Calculations on GeSnO4 (space group C2) with SevenNet-0 (machine-learned potential) yield an average volume per atom of 19.4 Å³ per atom. Calculations on TaCuAl$_2$ (space group Fmmm) with GGA-PBE yield an average volume per atom of 15.6 Å³ per atom. With r²SCAN, we obtain for TiSnSe (space group P3m1) an average volume per atom of 21.8 Å³ per atom. In experiments on TiAl2 (Cmmm), the volume is 16.09 Å³/atom (diffraction). With GGA-PBEsol, we obtain for TiAl2 (space group I41/amd) an average volume per atom of 15.6 Å³ per atom. Calculations on InGaN2 (space group P-4m2) with GFN1-xTB (tight binding) yield an average volume per atom of 14.8 Å³ per atom. Calculations on ordered In$_{0.5}$Ga$_{0.5}$AlO$_3$ (space group Cm) with GGA-PBEsol yield an average volume per atom of 10.9 Å³ per atom. Calculations on ThSe3 (space group P21/m) with r2SCAN+D3(BJ) yield an average volume per atom of 29.1 Å³ per atom. Experimentally, MgCl2 (P-3m1) has a volume of 22.68 Å³/atom (diffraction). With PBE+D4, we obtain for CdI2-type MgCl$_2$ an average volume per atom of 22.2 Å³ per atom. With SevenNet-l3i5 (machine-learned potential), we obtain for CuBi$_2$ (space group I4/mcm) an average volume per atom of 24.5 Å³ per atom. With r²SCAN, we obtain for MnVAlB$_2$ (space group C2/m) an average volume per atom of 9.4 Å³ per atom. With PET-OMat-S (machine-learned potential), we obtain for InGa$_2$P$_2$As (space group Imm2) an average volume per atom of 23.5 Å³ per atom. Calculations on Ni3In2Sb2 (space group C2/m) with GGA-PBE yield an average volume per atom of 18.5 Å³ per atom. Calculations on InAlS$_3$ (space group R3c) with GGA-PBE yield an average volume per atom of 19.9 Å³ per atom. With GGA-PBE, we obtain for ordered Ta$_{0.5}$Nb$_{1.5}$VC$_3$ (space group C2/m) an average volume per atom of 10.6 Å³ per atom. With LDA, we obtain for Sb2SeSTe (space group Pm, monoclinic) an average volume per atom of 26.9 Å³ per atom. Calculations on Al$_3$InGa$_2$As$_6$ (space group P1) with GGA-PBEsol yield an average volume per atom of 23.7 Å³ per atom. Experiment gives CaMgSi2O6 (C2/c) a volume of 10.96 Å³/atom (297 K, diffraction). Calculations on diopside (CaMgSi$_2$O$_6$) (space group C2/c) with LDA yield an average volume per atom of 10.6 Å³ per atom. With PET-MAD-S 1.6 (machine-learned potential), we obtain for ordered SnS$_{0.5}$Se$_{0.5}$ (space group Pmn2$_1$) an average volume per atom of 26.8 Å³ per atom. Calculations on ZrBeSi (space group P6$_3$/mmc) with GGA-PBE yield an average volume per atom of 14.6 Å³ per atom. Calculations on AlGa$_5$PAs$_2$Sb$_3$ (space group Pm) with PET-OMat-S (machine-learned potential) yield an average volume per atom of 26.3 Å³ per atom. With GGA-PBEsol, we obtain for SrPd$_4$Pt (space group Cmmm) an average volume per atom of 18.1 Å³ per atom. Calculations on ordered Cd$_{0.8}$Zn$_{0.2}$Se$_{0.6}$S$_{0.4}$ (space group Cm) with PET-OMAD-S (machine-learned potential) yield an average volume per atom of 25.4 Å³ per atom. With GGA-PBEsol, we obtain for ordered Hf$_{0.5}$Ti$_{0.5}$Ge (space group Amm2) an average volume per atom of 17.0 Å³ per atom. Experimentally, YNbO4 (C2/c) has a volume of 12.36 Å³/atom (diffraction). With revPBE, we obtain for YNbO$_4$ (space group P2/c) an average volume per atom of 12.7 Å³ per atom.